Computed values

orthorhombic FeV12Ge3 in Pmmm, No. 47 / DFT-r2SCAN / V/N: 13.1 Å^3/atom
CoTcO4Cl in P-1 / r²SCAN+U+rVV10 / V/N: 15.3 Å^3/atom
tetragonal IrRh4Cr3 in I4/mmm, No. 139 / DFT-r2SCAN / V/N: 13.6 Å^3/atom
orthorhombic GeICl in Pnma, No. 62 / r²SCAN+rVV10 / V/N: 30.2 Å^3/atom
rhombohedral BiAgNa2Br6 in R3, No. 146 / r²SCAN+rVV10 / V/N: 29.8 Å^3/atom
rhombohedral strontium zinc oxide in R-3m, No. 166 / DFT-r2SCAN / V/N: 18.8 Å^3/atom; vs measured: SrZnO2 (Pnma): volume = 13.90 Å³/atom (diffraction)
tetragonal SnIn6Ca in P4/mmm, No. 123 / DFT-r2SCAN / V/N: 26.5 Å^3/atom
monoclinic La6GeAs2Te3 in C2/m, No. 12 / r²SCAN+rVV10 / V/N: 31.8 Å^3/atom